Q: What does PBE0@PBE give for Sn2S3Se (P3m1) (+1% biaxial strain in the (0001) plane)?
A: The computed band gap is 2.24 eV.

Q: What does PBE0@PBE give for trigonal ordered Mg0.5Zn0.5O (#156) (ε_biax = +3% in the (0001) plane)?
A: The computed band gap is 4.24 eV.
Experimentally, Mg0.5Zn0.5O (alloy, P63mc) has a band gap of 4.5 eV (film).

Task: estimate the hybrid DFT (HSE06) result for rutile FeF2 (ε_biax = -1% in the (001) plane).
Answer: computed band gap 3.78 eV

Task: estimate the HSE06@PBE result for rhombohedral LaYAl2O6 (#155).
Answer: computed band gap 6.68 eV

Q: What does DFT (PBE) give for orthorhombic ordered Ta0.5Nb0.5As0.5P0.5 (#44) (2.5 GPa)?
A: The computed band gap is 0.00 eV.

Task: estimate the HSEsol result for BiVAs2Cl2 (Pm).
Answer: computed band gap 0.00 eV

Task: estimate the AM05 result for orthorhombic MgAl (#74).
Answer: computed band gap 0.00 eV
In experiments on MgAl (phase not stated), the band gap is 0 eV (metallic, no gap).

Task: estimate the r²SCAN+D3(BJ) result for beta-Ge3N4 (relaxed from P63).
Answer: computed band gap 2.23 eV

Q: What does DFT (PBEsol) give for tetragonal SrRuO3 (#140) (uniaxial ε_[100] = +1.5%, ε_⊥ = 0)?
A: The computed band gap is 0.00 eV.
As measured, unstrained SrRuO3 (Pnma) has a band gap of 0 eV (a metal, no gap).

Task: estimate the DFT (LDA) result for wurtzite AlN (#186).
Answer: computed band gap 4.61 eV
Experiment gives it a band gap of 6.2 eV (2H, direct).

Task: estimate the hybrid DFT (HSE06) result for trigonal Ge2Al2O5 (#164) (in the unit cell of Ge2Ga2O5).
Answer: computed band gap 1.17 eV

Q: What does PBE0@PBE give for trigonal ordered MoSe1.5Te0.5 (#156) (ε_biax = +0.5% in the (0001) plane)?
A: The computed band gap is 1.63 eV.
In the lab, MoSe1.5Te0.5 (alloy, P63/mmc) shows an optical gap of 1.42 eV (1 layer, photoluminescence peak).

Q: What does HSE06@PBE give for orthorhombic ordered W0.75Mo0.25Te2 (#25) (+3% (010) biaxial strain, out-of-plane dimension fixed)?
A: The computed band gap is 1.01 eV.

Q: What does PBE+D3 give for β-Si3N4 (under a pressure of 4 GPa, starting symmetry P63/m)?
A: The computed band gap is 4.15 eV.
Experimentally, Si3N4 (amorphous) at ambient pressure has a band gap of 5.0 eV (approximate value).

Q: What does DFT (LDA) give for L12 Ni3Fe (ε_biax = +2% in the (001) plane)?
A: The computed band gap is 0.00 eV.

Q: What does DFT (PBE) give for orthorhombic SnSb (#53) (ε_biax = -3% in the (001) plane)?
A: The computed band gap is 0.00 eV.
Experiment gives unstrained SnSb (alloy, R-3m) a band gap of 0 eV (metallic, no gap).

Task: estimate the DFT (PBE) result for trigonal LiPtO6Cl (#149).
Answer: computed band gap 0.88 eV

Q: What does DFT (LDA) give for trigonal Cd3Be3S5Se (#156)?
A: The computed band gap is 1.44 eV.

Q: What does r²SCAN+D4 give for trigonal ordered In0.5Ga0.5S0.5Se0.5 (#156) (ε_biax = -1.2% in the (0001) plane)?
A: The computed band gap is 1.29 eV.

Q: What does RPBE give for orthorhombic Ta3CN2 (#38) (ε_biax = -3.6% in the (001) plane)?
A: The computed band gap is 0.00 eV.

Task: estimate the rSCAN result for monoclinic Ba2SrTi3O9 (#8) (ε_biax = -0.5% in the (001) plane).
Answer: computed band gap 2.47 eV

Q: What does DFT (r2SCAN) give for hexagonal SnC (#186) (initially P63mc)?
A: The computed band gap is 1.03 eV.

Task: estimate the SCAN result for monoclinic ordered SnS1.25Se0.75 (#8) (-1.5% (001) biaxial strain, out-of-plane dimension fixed).
Answer: computed band gap 0.70 eV
As measured, unstrained SnS1.25Se0.75 (alloy, P-3m1) has an optical gap of 1.71 eV (300 K, piezoreflectance).

Task: estimate the TPSS result for monoclinic AlSc2N3 (#12) (ordering with C2/m symmetry, 44% of pairs unlike).
Answer: computed band gap 0.44 eV